First-principles data

Ag3Au4In2 (space group C2/m) by r2SCAN meta-GGA => maximum ρλ over the transport axes 11.3 ×10⁻¹⁶ Ω m²
La3RuAl3Si2 (space group P-62m) by r2SCAN meta-GGA => average interband ε₂ between 800 and 2500 nm 19
CsMnTc2O8 (space group C2/m) by r2SCAN meta-GGA => average volume per atom 18.8 A^3/atom
Sc4GeC2Bi (space group P-6m2) by r2SCAN meta-GGA => occupied C 2p band centre relative to E_F -2.19 eV, bismuth 6s occupation number per atom 1.8, occupied Bi 6s band centre relative to E_F -11.41 eV, bismuth 6p occupation number per atom 3.6, occupied Bi 6p band centre relative to E_F -3.21 eV
SrLaMgRuO6 (space group Pc) by r2SCAN meta-GGA => band-gap shift per unit pressure -5.8 meV/GPa, calculated bandgap volume deformation potential α_V 0.86 eV, calculated V(∂E_g^dir/∂V) 0.46 eV, d ln M/d ln V 0.17, bulk modulus of elasticity 148 GPa
KCoMoS3 (space group P21/m) by r2SCAN shifted to the HSE06 gap => n (λ = 589 nm, E at 25° to a) 2.47, refractive index for 589 nm light polarised parallel to the b-axis 3.78, n(589 nm) at 49° from c 4.26
Pt3Ag7 (space group C2/m) by r2SCAN meta-GGA => ε′(633 nm) -8.7, imaginary part of the dielectric function at 633 nm 15
SmMn2O5 (space group Pbam) by r2SCAN+U => average Bader volume of Sm 14.6 Å3, average Bader volume of Mn 7.8 Å3, average Bader volume of O 12.1 Å3
U3Fe2Si7 (space group Cmmm) by r2SCAN meta-GGA => bulk modulus K 128 GPa
Mg6Pt5Cu (space group P2/m) by r2SCAN meta-GGA => elastic stiffness constant C11 221 GPa, elastic stiffness constant C12 89.4 GPa, elastic stiffness constant C13 60.2 GPa, elastic stiffness constant C22 214 GPa, elastic stiffness constant C23 80.6 GPa, elastic stiffness constant C33 223 GPa
Zn(NH3)2Cl2 (space group Ima2) by r2SCAN with spin–orbit coupling => hole-band spin splitting 0.00 meV, spin-orbit-induced spin splitting in the conduction band 0.00 meV
MnAu4Al (space group C2/m) by r2SCAN meta-GGA => elastic stiffness constant C46 2.7 GPa
ScZrNi4Ga2 (space group P-6m2) by r2SCAN meta-GGA => bulk modulus K 148 GPa
PuBi (space group Fm-3m) by r2SCAN+rVV10 => max. atomic-sphere spin moment m_s 5.05 μB [lab value: ordered moment = 0.5 μB (for Pu)]
Sc6Si5 (space group Ibam) by r2SCAN meta-GGA => Sc 3d partial density of states at the Fermi level per eV per Sc atom 0.67, Si 3p partial density of states at the Fermi level per eV per Si atom 0.22
CaSc3S4 (space group Cmmm) by r2SCAN meta-GGA => C_abs/V of a small sphere in water (400–700 nm) 38 μm²/μm³, C_abs/V of a small sphere in water (700–1350 nm) 12 μm²/μm³